DFT results

GGA-PBEsol gives MgLaPt2P2 (P-3m1) a min. optical phonon freq. at Γ (imag. as negative) of 61.31 cm⁻¹.

GGA-PBEsol predicts that KCdBiCl6 (P312) has an average electron effective mass of 1.04 m₀.

r²SCAN predicts that PtAl (P3m1) has a room-temperature resistivity of 18.1 micro-ohm cm. Experiment gives PtAl (cubic chiral B20 (FeSi type), P213) a resistivity of 51 μΩ cm (single crystal, 300 K, electrical transport).

r2SCAN+rVV10 gives In4SnO8 (C2/m) (-0.8% uniaxial strain along [001]) an E_strained − E_unstrained of 0.307 meV atom⁻¹ and a uniaxial stress (+ tensile, − compressive) of -0.857 GPa.

HSE predicts that Sc4Au3In (R-3m) has a bulk modulus B0 of 101 GPa.

HISS gives SiO2 (silica) (C2) (-0.8% biaxial strain in the (010) plane) a V/N of 15.4 Å3/atom. In experiments on unstrained SiO2 (P3221), the volume is 12.58 Å³/atom (298 K, diffraction).

rVV10 gives TaMoS3Te (P3m1) a V/N of 21.0 Å3/atom.

MGGAC predicts that triclinic La2W2O9 has a calculated E_gap of 3.61 eV.

r²SCAN predicts that CaAuP (P63/mmc) has a V/N of 20.8 Å3/atom. Experimentally, it has a volume of 20.47 Å³/atom (diffraction).

r²SCAN gives CSi2 (P2/m) an avg. NN distance at the C site (4 neighbors) of 1.811 angstrom.

HSE predicts that SrYLiSe3 (Cmcm) has a V/N of 25.1 Å3/atom.

r²SCAN predicts that Hg4Mg3Se2Te5 (R3m) has a V/N of 32.8 Å3/atom.

MS0 gives CaCuAs (P63/mmc) a V/N of 20.0 Å3/atom.

r²SCAN predicts that Li5TaO5 (C2/m) (remark: without LO-TO splitting) has a highest phonon wavenumber at q = 0 (without LO–TO splitting) of 755 cm⁻¹.

DFT-LDA predicts that Bi3SbO4F4 (Cm) has a formation energy of -1.87 eV/atom.

HSEsol predicts that Hf4InSnN2 (P-6m2) has a V/N of 16.3 Å3/atom.

PET-MAD-S 1.6 (machine-learned potential) predicts that NbCu (P63/mmc) (remark: doubtful: it relaxed to a cell whose proportions differ from the given one's by over 8%) has a min. optical phonon freq. at Γ (imag. as negative) of 129.8 cm⁻¹.

MACE-MPA-0 (machine-learned potential) predicts that Sr2IrCu (R3m) (remark: without LO-TO splitting) has a highest phonon wavenumber at q = 0 (without LO–TO splitting) of 195 cm⁻¹.

BEEF-vdW predicts that cubic spinel zinc gallate (+3% uniaxial strain along [110], other dimensions held) has an E_strained − E_unstrained of 7.924 meV atom⁻¹ and a uniaxial stress (+ tensile, − compressive) of 7.921 GPa.

HSE predicts that Be3Hg2ZnTe6 (P3m1) has a calculated E_gap of 1.07 eV.

mTASK gives ordered AlP0.6Sb0.4 (I-4m2) an average electron effective mass of 0.53 m₀.

GGA-PBEsol gives tetragonal silicon disulfide (I-42d) (-0.5% uniaxial strain along [100]) a calculated minimum direct band gap of 2.984 eV.

MVS predicts that LiTaPtZn (F-43m) has an average electron effective mass of 2.12 m₀.

GGA-PBEsol predicts that ordered Mg0.2Cd0.8Te (R3m) (+0.75% uniaxial strain along [1-100]) has a min. optical phonon freq. at Γ (imag. as negative) of 20.33 cm⁻¹.

GGA-PBEsol gives ordered Cd0.5Mg0.5Se0.25Te0.75 (R3m) an elastic tensor component C13 of 28.23 GPa, an elastic tensor component C33 of 65.24 GPa, an elastic tensor component C44 of 10.74 GPa, a νH of 0.356, a vL (polycrystal) of 3.486 km/s and a speed of sound (shear waves, polycrystal) of 1.646 km/s.

HSE predicts that Ta5NbN6 (Imm2) (remark: doubtful: it includes the strain energy of another functional's geometry) has a formation energy of -1.31 eV/atom.

GGA-PBEsol gives La3Y3Zn3Mg2Al (Imm2) a DOS near EF (about ±0.4 eV) of 0.919 states/eV per atom.

DFT-LDA gives ordered Ta5Mo0.5W0.5 (P-1) a DOS near EF (about ±0.4 eV) of 1.109 states/eV per atom.

mTASK predicts that CsBiS2 (R3m) has a directional harmonic mean hole mass ⟨1/mh*⟩⁻¹ of 1.641 m₀.

HSE gives Er2BiTe (R-3m) a DOS near EF (about ±0.2 eV) of 0.429 states/eV per atom, an electron spin polarization in an energy window around EF of -14.01 % and a largest atomic spin magnetic moment of 3.015 μ_B.

optPBE-vdW predicts that ordered SnS0.2Te0.8 (C2/m) (on the lattice of Pb5STe4) has a calculated minimum direct band gap of 0.147 eV.

HSE gives In2Ga5P3As4 (R3m) a calculated minimum direct band gap of 0.984 eV and a directional harmonic mean hole mass ⟨1/mh*⟩⁻¹ of 0.222 m₀.